Crystal  Symmetry  Method  Result  observed
rhombohedral Bi  -  r²SCAN+rVV10  elastic constant (C11) 80.5 GPa; elastic constant (C12) 25.3 GPa; elastic constant (C13) 24.0 GPa; elastic constant (C33) 34.4 GPa; elastic constant (C44) 16.4 GPa; elastic constant (C14) -10.8 GPa  C11 63.7 GPa (single crystal, 295 K), C12 24.7 GPa (single crystal, 301 K, adiabatic), C13 24.7 GPa (single crystal, 295 K), C33 37.9 GPa (290 K, ultrasonic pulse echo overlap), C44 11.3 GPa (single crystal, 293 K, ultrasonic)
TaPd$_2$Au$_2$  C2/m  DFT (r2SCAN)  elastic constant (C11) 307 GPa; elastic constant (C12) 187 GPa; elastic constant (C13) 135 GPa; elastic constant (C22) 277 GPa; elastic constant (C23) 176 GPa; elastic constant (C33) 279 GPa  -
CaCu(CO$_3$)$_2$  P$\bar{1}$  DFT (r2SCAN)  elastic constant (C44) 35.8 GPa; elastic constant (C55) 38.4 GPa; elastic constant (C66) 55.2 GPa; elastic constant (C14) -26.4 GPa; elastic constant (C15) 18.7 GPa; elastic constant (C16) -18.1 GPa  -
C$_6$H$_6$I$_2$N$_2$O  P$\bar{1}$  r²SCAN+rVV10  elastic constant (C45) -9.0 GPa; elastic constant (C46) -3.2 GPa; elastic constant (C56) 1.0 GPa  -
Ca2IrGa2  C2/m  DFT (r2SCAN)  elastic constant (C11) 78.3 GPa; elastic constant (C12) 45.6 GPa; elastic constant (C13) 27.6 GPa; elastic constant (C22) 104 GPa; elastic constant (C23) 46.8 GPa; elastic constant (C33) 115 GPa  -
ZnN2F2  P-3m1  r²SCAN+rVV10  elastic constant (C11) 91.4 GPa; elastic constant (C12) 37.9 GPa; elastic constant (C13) 11.5 GPa; elastic constant (C33) 23.2 GPa; elastic constant (C44) 1.8 GPa; elastic constant (C14) 0.5 GPa  -
Sc$_2$Ni  Fd$\bar{3}$m  DFT (r2SCAN)  elastic constant (C11) 123 GPa; elastic constant (C12) 73.8 GPa; elastic constant (C44) 36.2 GPa  -
InZr$_2$S$_4$  P2/m  r²SCAN+rVV10  elastic constant (C11) 108 GPa; elastic constant (C12) 28.3 GPa; elastic constant (C13) 11.5 GPa; elastic constant (C22) 108 GPa; elastic constant (C23) 11.9 GPa; elastic constant (C33) 53.1 GPa  -
Y8Sn5Sb  I-4  DFT (r2SCAN)  elastic constant (C16) -1.0 GPa  -
ZnSb$_2$  P2$_1$/c  r²SCAN+rVV10  elastic constant (C11) 73.3 GPa; elastic constant (C12) 36.2 GPa; elastic constant (C13) 31.7 GPa; elastic constant (C22) 82.8 GPa; elastic constant (C23) 20.2 GPa; elastic constant (C33) 88.7 GPa  -
CrAu3  Pm-3m  DFT (r2SCAN)  elastic constant (C11) 163 GPa; elastic constant (C12) 126 GPa; elastic constant (C44) 34.2 GPa  -
Mg8Ir2Zn  C2/m  DFT (r2SCAN)  elastic constant (C46) 4.7 GPa  -
Sr3MnHf2O9  P-3m1  r²SCAN+U  elastic constant (C11) 320 GPa; elastic constant (C12) 103 GPa; elastic constant (C13) 112 GPa; elastic constant (C33) 302 GPa; elastic constant (C44) 124 GPa; elastic constant (C14) -21.0 GPa  -
CsBeF$_3$  Pnma  DFT (r2SCAN)  elastic constant (C11) 46.7 GPa; elastic constant (C12) 26.7 GPa; elastic constant (C13) 8.3 GPa; elastic constant (C22) 42.3 GPa; elastic constant (C23) 8.7 GPa; elastic constant (C33) 23.5 GPa  -
Rb$_2$SrCeO$_4$  P2/m  DFT (r2SCAN)  elastic constant (C46) 1.4 GPa  -
La$_2$Y$_3$Ag$_3$  Immm  DFT (r2SCAN)  elastic constant (C44) 16.0 GPa; elastic constant (C55) 14.8 GPa; elastic constant (C66) 25.7 GPa  -